Computed values

| Compound | Symmetry | System | experimental value | Functional | Volume [Å³ per atom] |
|---|---|---|---|---|---|
| BeZnIBr3 | P1, triclinic | - | - | rVV10 | 30.5 |
| Ta5Mo3 | P4/mmm | - | - | PBEsol | 16.6 |
| AuPbSb | F-43m, cubic | - | - | AM05 | 26.6 |
| MnP-type tungsten phosphide | Pnma, orthorhombic | - | volume = 14.39 Å³/atom (diffraction) | LDA | 14.1 |
| 4H-zinc(II) sulfide | - | uniaxial strain ∥ [11-20]: +1.2% | unstrained ZnS (4-layer polytype, P63mc): volume = 19.81 Å³/atom (diffraction) | PBEsol | 19.3 |
| stannite Cu2ZnSiTe4 | I-42m | - | - | optB88-vdW | 28.0 |
| ordered HgSe0.5Te0.5 | R3m, rhombohedral | - | - | PBEsol | 31.6 |
| AgHgBiF6 | P3, trigonal | - | - | r2SCAN | 13.6 |
| WAl5 | R32, rhombohedral | uniaxial strain ∥ [1-100]: +3.6% | - | r2SCAN | 15.4 |
| YCoAl5 | P4/mmm, tetragonal | - | - | r2SCAN | 17.1 |
| MgHfIrIn | F-43m, cubic | - | - | r2SCAN | 17.7 |
| In2AlGaTe4 | Cm | - | - | r2SCAN | 32.5 |
| Ag3Al2GaSe6 | C2 | - | - | r²SCAN0 | 24.5 |
| Sc2SiGeO7 | Cm, monoclinic | under biaxial strain of -0.75% in the (001) plane | - | PBEsol | 11.8 |
| BaSrMgB2S6 | Cm, monoclinic | under biaxial strain of -2% in the (100) plane | - | PET-MAD-S 1.6 (machine-learned potential) | 21.3 |
| RbKLiAs | P21/m, monoclinic | - | - | rev-vdW-DF2 | 32.0 |